DFT results

Al₂MgS₂Se₂ (space group #109), neutral Mg interstitial (Mgᵢ), 28-atom supercell, referenced to the pure elements; GGA-PBEsol; energy of formation 1.47 eV
NaLiCl2 (space group P4/mmm), (110) surface, 13.4 Å film; GGA-PBEsol; conduction band minimum below the vacuum level 1.36 eV
AlBN₂ (space group #160), Ga-on-Al substitution (Ga(Al)), 1 of 7 replaced; r²SCAN; a 2.858 Å; c 14.02 Å; doped-site bond distance d_avg, averaged over the 4 nearest neighbours 1.873 Å; relative variation of the volume per atom 0.724 %
WSeTe (space group P-6m2); GGA-PBE; theoretical largest E_g near the Fermi energy 0.589 eV; theoretical occupied-unoccupied gap 0.589 eV
Nb₃ZrC₄ (space group #166), (11-20) face, 8.0 Å thick layer; GGA-PBE; vacuum work function 3.59 eV
WMoSe₄ (space group #187), S-on-Se substitution (S(Se)) (next to 3 W), 1 of 16 replaced; HSE06@PBE; theoretical largest E_g near the Fermi energy 1.248 eV; theoretical occupied-unoccupied gap 1.248 eV; vs experimental value: Mo0.5W0.5Se2 (monolayer, P63/mmc): optical gap = 1.57 eV (monolayer, 300 K, photoluminescence)
Sb₂SeTe₂ (space group #160), sheet, 2-layer slab; HSEsol; theoretical smallest direct gap 0.579 eV; vs experimental value: bulk Sb2SeTe2 (R-3m): band gap = 0.34 eV (296 K, optical transmission)
γ-TiCu (space group P4/nmm); GGA-PBE; V/N 14.5 A^3/atom; vs experimental value: volume = 14.22 Å³/atom (diffraction)
MgZnO2 (space group Pmc21), neutral Mg vacancy, 32-atom cell, from the pure elements; PBE+D3 (remark: doubtful: it includes the strain energy of another functional's geometry); energy of formation 8.74 eV
NbTaC₂ (space group #166), neutral missing C atom (v(C)) (next to 6 Nb), 32-atom supercell, referenced to the pure elements; PET-OMat-S (machine-learned potential); energy of formation -0.15 eV
GeSi₂ (space group #12), (100) face, H-terminated 5.8 Å slab; optB88-vdW; conduction band minimum below the vacuum level 3.45 eV
thortveitite (Sc₂Si₂O₇) (space group #12), Ga-on-Si substitution (Ga(Si)), 1 of 6 replaced; GGA-PBE; a 6.480 Å; unit-cell edge length b 8.711 Å; c 4.839 Å; doped-site bond distance d_avg, averaged over the 4 nearest neighbours 1.841 Å; relative variation of the volume per atom 2.547 %
ruthenarsenite (RuAs), (001) face, 12.7 Å thick layer; SevenNet-l3i5 (machine-learned potential); specific surface energy 1.04 J m⁻²
ZnCdS₂ (space group #160), (11-20) face, 3.9 Å thick layer; GGA-PBE (remark: doubtful: it includes the strain energy of another functional's geometry); specific surface energy 0.35 J m⁻²
B2 CsBr, Te-on-Br substitution (Te(Br)), 1 of 16 replaced; GGA-PBEsol; a 4.267 Å; doped-site bond distance d_avg, averaged over the 8 nearest neighbours 3.775 Å; relative variation of the volume per atom 1.485 %
Hf4P2SeS3Cl2, sheet; GGA-PBEsol (remark: doubtful); conduction band minimum below the vacuum level 5.23 eV
In2GaAs3 (space group P3m1), (11-20) surface, 4.3 Å film; r²SCAN; specific surface energy 0.46 J m⁻²
TiZrHfN₃ (space group #44), (010) face, 8.9 Å thick layer; revPBE; D(E) averaged from about 0.2 eV below to about 0.2 eV above E_F 0.446 states/eV per atom
Sc2O3 (space group R-3c); GGA-PBEsol; a 5.322 Å; c 14.15 Å; density 3.957 g/cm³; average nearest-neighbor distance 2.060 Å; Sc–neighbour distance averaged over the 6 closest atoms 2.123 Å; vs experimental value: Sc2O3 (cubic, Ia-3): density = 3.864 g/cm³ (298 K)
SiC (space group R-3m), P substituting for Si, 1 in 14; WC; theoretical largest E_g near the Fermi energy 0.284 eV; theoretical occupied-unoccupied gap 0.000 eV; vs experimental value: undoped SiC (4H, P63mc): band gap = 3.25 eV (298 K)
FeB-type HfSi; r²SCAN; V/N 16.9 A^3/atom; vs experimental value: volume = 16.97 Å³/atom (diffraction)
SiO₂ (space group #4), (100) face, 13.0 Å thick layer; GGA-PBEsol; theoretical smallest direct gap 2.124 eV; vs experimental value: bulk SiO2 (P42/mnm): optical gap = 8.75 eV (single crystal, 290 K, optical absorption threshold)
Ni₃Pd (space group #47); DFT-LDA; D(E) averaged from about 0.2 eV below to about 0.2 eV above E_F 1.699 states/eV per atom; avg. Fermi velocity v_F 2.193 10⁵ m/s; spin polarization near E_F -78.72 %; largest on-site spin moment 0.683 μ_B
scheelite HfGeO₄, neutral missing Hf atom (v(Hf)), periodic cell with 24 atoms; GGA-PBE (remark: doubtful: the moment doesn't fit the electron count, so bands are partly filled on this k-mesh); net spin magnetization integrated over the cell 2.91 μ_B; largest on-site spin moment 0.607 μ_B
B₅N₃As₂ (space group #160); GGA-PBEsol; a 2.908 Å; c 36.02 Å
NbMoN2 (space group Pmm2), Hf substituting for Nb, 1 in 8; r²SCAN; D(E) averaged from about 0.4 eV below to about 0.4 eV above E_F 0.361 states/eV per atom
MoTi₂Si₆ (space group #21), (001) face, 13.0 Å thick layer; DFT-LDA (remark: doubtful: it includes the strain energy of another functional's geometry); specific surface energy 2.36 J m⁻²
MoWS₄ (space group #187), neutral Cu interstitial (Cuᵢ), 24-atom supercell, referenced to the pure elements; rev-vdW-DF2; energy of formation 1.51 eV
Nb₂Ta₄N₃ (space group #12), Sb-on-Ta substitution (Sb(Ta)), with 8.33% antimony; GGA-PBEsol; D(E) averaged from about 0.4 eV below to about 0.4 eV above E_F 0.402 states/eV per atom
BiSb₃Te₆, P-on-Te substitution (P(Te)) (site 5 of 6) in a sheet, 1 of 12 replaced; GGA-PBEsol (remark: doubtful); vacuum work function 5.02 eV
3R-CaSi₂ (space group #166), (10-11) face, 9.7 Å thick layer; revPBE; specific surface energy 0.89 J m⁻²
GaAlSb₂ (space group #21); GGA-PBE; V/N 24.3 A^3/atom